## In2AlGa3Se6 (P-1), P-1 order with 20% unlike pairs
rev-vdW-DF2 results
volume: 26.5 Å³ per atom

## BaCa₂CdSi₂O₈ (P3̄m1, #164)
WC results
remark: doubtful: it includes the strain energy of another functional's geometry
energy of formation: -2.69 eV per atom

## A-type Y₂O₃ (P3̄m1, #164), -2% uniaxial strain along [11-20]
PET-OMat-S+D3(BJ) (machine-learned potential) results
energy relative to the unstrained cell: 1.182 meV/atom
uniaxial stress, positive in tension: -1.332 GPa

## Ba₂Ca₂LiZn (Amm2, #38)
PET-OMat-S (machine-learned potential) results
bulk modulus: 14 GPa

## InSbSSe₂ (P3m1, #156), +1% uniaxial strain along [11-20]
HSE06+D3(BJ) results
onset of strong absorption (10 per μm): 1.928 eV
reflectance at 589 nm: 45.62 %
refractive index at 589 nm: 4.971
extinction coefficient at 589 nm: 0.954
refractive index at 193 nm: 1.052
extinction coefficient at 193 nm: 1.918

## 4H-SiC, +4.5% shear strain between [1-100] and [11-20]
GFN1-xTB (tight binding) results
mean electron mass: 0.55 electron masses
experiment: unstrained SiC (4H, P63mc): electron mass = 0.36 m_e (300 K)

## TiCr₂NbO₈ (C222, #21)
r2SCAN results
density of states within about 0.4 eV of the Fermi level: 0.183 states/eV per atom
spin polarisation near the Fermi level: 100 %
largest spin moment on one atom: 2.486 μB

## ZrHfMoN₃ (I4mm, #107)
WC results
theoretical band gap: 0.00 eV

## InF₃ (R3̄c, #167)
PBEsol results
theoretical smallest direct gap: 4.255 eV
experiment: band gap = 8.2 eV

## Cs₃Na₆SbAs₂O₁₂ (I222, #23)
r2SCAN results
mean electron mass: 0.53 electron masses

## WCr4 (I4/m)
MACE-MPA-0 (machine-learned potential) results
remark: without LO-TO splitting
top optical phonon: 314 cm⁻¹

## 2H-NbSe₂ (P6₃/mmc, #194), +2% uniaxial strain along [11-20]
HISS results
density of states within about 0.2 eV of the Fermi level: 0.761 states/eV per atom

## Ni12AlP3 (P4/mmm), at 3 GPa
HISS results
volume: 10.1 Å³ per atom

## hexagonal CrSi₂, +0.5% uniaxial strain along [0001]
PBEsol results
theoretical band gap: 0.34 eV
experiment: unstrained CrSi2 (P6222): band gap = 0.35 eV

## Nb₃Zr₃VBi₂ (P6̄2m, #189)
HSE06 results
theoretical band gap: 0.00 eV

## Zn₄Pd₂GaAl (P6̄m2, #187)
mBEEF results
remark: doubtful: it includes the strain energy of another functional's geometry
energy of formation: -0.44 eV per atom